First-principles data

BaSiN₂ (I4̄2d) by SOGGA11 -> calculated lowest direct bandgap 2.732 eV [measured: BaSiN2 (Cmce): optical gap = 4.1 eV (roughly, at an unstated temperature)]
Sr4GeS5 (I4), at 2 GPa by PET-OMat-S (machine-learned potential) -> V/N 26 Å³/atom
V2Pd5Rh (I4/mmm) by r2SCAN (remark: doubtful) -> lowest Γ-point phonon frequency excluding acoustic modes (imaginary reported as negative) 30.14 cm⁻¹
GaAl₂NiSr₂ (P6̄m2) by HSE06 (remark: doubtful: it includes the strain energy of another functional's geometry) -> E_f -0.2 eV per atom